At the HSE06 level, Bi₂Se₂S (Pnma) shows a computed band gap of 1.5 eV.
At the PBEsol level, Zr₄TlC₃ (P6₃/mmc) shows a computed band gap of 0.0 eV.
At the HSE06 level, Cu₂HgGeSe₂S₂ (C2) shows a computed band gap of 0.8 eV.
At the HSE06 level, CuCrZrS4 (Imma) shows a computed band gap of 0.9 eV.
At the G0W0 with spin-orbit coupling level, Mg₃In₂Se₆ (R3) shows a computed band gap of 2.6 eV.
At the r2SCANh level, Cu₁₆Zn₇GeSi₈S₃₂ (Cm) shows a computed band gap of 2.5 eV.
At the DD-RSH-CAM with spin-orbit coupling level, Bi2Si3O9 (P63/m) shows a computed band gap of 6.4 eV.
According to r2SCAN, TmAsS (Pnma) (remark: 4f levels left out) has a computed band gap of 0.0 eV.
At the r2SCAN level, HfTi₃N₂ (Amm2) shows a computed band gap of 0.0 eV.
According to r2SCAN, Gd₃AuO₆ (P1̄) has a computed band gap of 2.2 eV.
According to r2SCAN+rVV10, InAsS (P21/m) has a computed band gap of 0.0 eV.
According to r2SCAN, double perovskite La₂MgGeO₆ has a computed band gap of 4.9 eV.
At the r2SCAN+rVV10 level, AgSe₂ (Pa3̄) shows a computed band gap of 0.0 eV.
At the HSE06 level, Ag18MnN6Se5O18 (P1) shows a computed band gap of 0.7 eV.
At the HSE06 level, TlLaTiO₄ (P4/nmm) shows a computed band gap of 3.6 eV.
At the HSE06 level, LaCuSb₂ (P4/nmm) shows a computed band gap of 0.0 eV. In experiments on it, the band gap is 0 eV (a metal, no gap).